First-principles data

* LiMgVO4 (lithium magnesium vanadium oxide) (Cmcm): HSEsol computed smallest direct gap 5.39 eV; vs measured: band gap 3.43 eV (powder, UV-Vis diffuse reflectance)
* L21 Ni2HfAl: HSE06+D3 volume 13.3 Å^3/atom
* CsCl-type LaAg (Pm-3m): PBE+D3 modulus of elasticity in shear (isotropic) 15.1 GPa, isotropic Young's modulus 41.7 GPa, isotropic Poisson ratio ν 0.376, C11 65.5 GPa, C12 51.6 GPa, C13 51.6 GPa; vs measured: C11 60.3 GPa (270 K, elastic constant measurement), C12 43.2 GPa (270 K, elastic constant measurement)
* RbOs2O6 (Fd-3m): r²SCAN+D4 v_L 5.88 km s⁻¹, S-wave velocity V_S 3.43 km s⁻¹, Debye temperature (Θ_D) 466 K; vs measured: Debye temperature 186 K (β-pyrochlore)
* full-Heusler Co2MnSn: vdW-DF-cx magnetic moment per atom 1.26 μ_B/atom; vs measured: saturation moment per atom 1.235 μB (powder, 5 K, SQUID)
* åkermanite (dicalcium magnesium disilicate): r²SCANh volume 12.6 Å^3/atom; vs measured: volume 12.81 Å³/atom (297 K, diffraction)
* α-terbium: AM05 C33 86.0 GPa, C44 22.5 GPa, C66 25.8 GPa; vs measured: C33 73.3 GPa (295 K, measured values compiled by Hearmon), C44 21.8 GPa (hexagonal, single crystal, 298 K)
* CeCo3B2 (cerium cobalt boride) (P6/mmm): r²SCAN0 cell parameter a 5.313 Å, c 2.948 Å; vs measured: a = 5.061 Å (298 K)
* demicheleite-(Br) (bismuth sulfobromide): revPBE+D3 enthalpy of formation -0.63 eV atom⁻¹; vs measured: formation enthalpy -168 kJ/mol (give or take 0.02, at 298 K, from decomposition pressures)
* NaGe3P3 (Pmc21): DFT (r2SCAN) cohesive energy 3.49 eV atom⁻¹
* Mn3Al2Si3O12 (Ia-3d): revPBE+D3 (remark: D3 may have made this false) volume 9.8 Å^3/atom; vs measured: volume 9.79 Å³/atom (261 K, diffraction)
* copper indium telluride (CuInTe2) (I-42d): r²SCAN0 volume 30.1 Å^3/atom; vs measured: volume 29.33 Å³/atom (diffraction)
* KSi2P3 (C2/c): vdW-DF2 computed bandgap energy 1.21 eV
* Pb5(PO4)3Cl (P63/m): DFT (LDA) enthalpy of formation -2.13 eV atom⁻¹
* Ni2TiIn (Fm-3m): PBE+D3 volume 13.8 Å^3/atom
* pyrite-type ruthenium disulfide (Pa-3): PET-OMATPES (a learned potential that was trained on r²SCAN), at its own relaxed structure and not DFT's enthalpy of formation -0.68 eV atom⁻¹; vs measured: formation enthalpy -47 kcal/mol (298 K)
* rutile nickel fluoride (P42/mnm): r²SCAN-L volume 11.2 Å^3/atom; vs measured: volume 11.11 Å³/atom (diffraction)
* η-AuSn4 (Ccce): r²SCAN+rVV10, corrected for spin-orbit coupling enthalpy of formation -0.01 eV atom⁻¹; vs measured: AuSn4 (Aea2): formation enthalpy -39.5 kJ/mol (by solution calorimetry)
* Cs2CrO4 (Pnma): rVV10 computed smallest direct gap 3.00 eV
* olivine lithium magnesium phosphate: BLYP static dielectric constant ε_0 9.0; vs measured: static permittivity 6.4 (ceramic, microwave, sintered at 950 C for 2 h)
* indium hydroxide (In(OH)3) (R-3): PBE+D3 volume 9.1 Å^3/atom
* yttrium aluminum garnet (YAG): DFT (r2SCAN) computed smallest direct gap 5.11 eV; vs measured: band gap 6.5 eV (garnet, 298 K)
* indium fluoride (InF3) (R-3c): LAK computed bandgap energy 5.10 eV; vs measured: band gap 8.2 eV
* rock-salt BaO (Fm-3m): PBE+D3 volume 21.1 Å^3/atom
* NdPt2 (Fd-3m): AM05 volume 18.9 Å^3/atom; vs measured: volume 18.98 Å³/atom (diffraction)
* orthorhombic barium iodide: revPBE volume 47.9 Å^3/atom; vs measured: volume 42.18 Å³/atom (diffraction)
* lanthanum copper oxytelluride (LaCuOTe) (P4/nmm): r²SCAN+D4 volume 20.2 Å^3/atom
* Tl (P63/mmc): revPBE+D3 C33 56.1 GPa, C44 9.6 GPa, C66 5.4 GPa; vs measured: C33 52.8 GPa (single crystal, 300 K), C44 7.2 GPa (hexagonal, single crystal, 298 K), C66 2.7 GPa (hexagonal, single crystal, 298 K)
* 1T-platinum disulfide: PBE0 (remark: it relaxed far from the starting structure; the highest of several in any direction) Γ-point LO phonon wavenumber 352 cm^-1
* SmScO3 (Pnma): revPBE+D3 static dielectric constant ε_0 25.5; vs measured: static permittivity 24 (capacitance at room temperature)
* thortveitite-type Mn2P2O7 (C2/m): r²SCAN+D3 (remark: D3 may have made this false) m_spin(Mn) 4.21 Bohr magnetons
* cyanospinel potassium tetracyanozincate: revPBE volume 24.8 Å^3/atom; vs measured: volume 22.41 Å³/atom (diffraction)